Computed values

1. marcasite-type RuAs2 (Pnnm, orthorhombic): r²SCAN-L E_form -0.39 eV/atom
2. CaFeSi2O6 (C2/c): BLYP C33 220 GPa, C44 53.9 GPa, C66 47.5 GPa
3. BiTeCl (P63mc): vdW-DF-cx E_form -0.64 eV/atom [experiment: formation enthalpy -165.2 kJ/mol, or -0.5709 eV/atom (298 K, from decomposition vapour pressure data)]
4. K3B6O10Cl (R3m, rhombohedral): r²SCAN+D3 lattice constant a 10.049 Å, cell parameter along the c axis 8.781 Å [experiment: a = 10.062, c = 8.836 Å (X-ray diffraction)]
5. aragonite (CaCO3): r²SCAN+D3 (remark: of the electrons alone, at long wavelengths) index of refraction (n) 1.67, birefringence Δn 0.160 [experiment: refractive index 1.61 (aragonite, at 589 nm, mean over polarisations), size of the birefringence 0.155 (aragonite, at 589 nm, gamma minus alpha)]
6. La4InSbS9 (P4_12_12, tetragonal): r²SCAN0 calculated lowest direct bandgap 4.17 eV [experiment: optical gap 2.07 eV]
7. GdPt2 (Fd-3m): r²SCAN local spin moment on Gd 7.12 μ_B
8. mixed-valence perovskite CsAuCl3: HSEsol calculated VBM–CBM gap 1.55 eV
9. B2 YMg: HSE06 E_form -0.12 eV/atom [experiment: formation enthalpy -25.3 kJ/mol (by calorimetry)]
10. TlTaS3 (Pnma): rVV10 volume 23.9 Å³/atom [experiment: volume 22.97 Å³/atom (diffraction)]
11. paraelectric SbSI: GGA-PBEsol shear modulus (isotropic average) 11.2 GPa, Young's modulus of a randomly oriented polycrystal 28.0 GPa, isotropic Poisson's ratio 0.246, C11 28.8 GPa, C12 10.0 GPa, C13 7.2 GPa
12. potassium copper thorium sulfide K3Cu3Th2S7 (Cmcm, orthorhombic): r²SCAN0 volume 23.7 Å³/atom [experiment: K3Cu3Th2S7 (Pbcn): volume 23.32 Å³/atom (273 K, diffraction)]
13. geikielite (MgTiO3) (R-3, rhombohedral): r²SCAN highest phonon frequency as q → 0 including the nonanalytic term 813 cm^-1
14. rhombohedral Bi2Te3 (R-3m, rhombohedral): GGA-PBEsol lattice constant a 4.380 Å, cell parameter along the c axis 30.711 Å [experiment: a = 4.38 Å (trigonal)]
15. lanthanum nickel carbide LaNiC2 (Amm2, orthorhombic): r²SCAN+D3 lattice constant a 3.987 Å, b 4.523 Å, cell parameter along the c axis 6.093 Å [experiment: a = 3.956, b = 4.563, c = 6.204 Å (on the paper's own axes)]
16. Gd-Pd-Bi compound GdPdBi (F-43m, cubic): r²SCANh volume 25.3 Å³/atom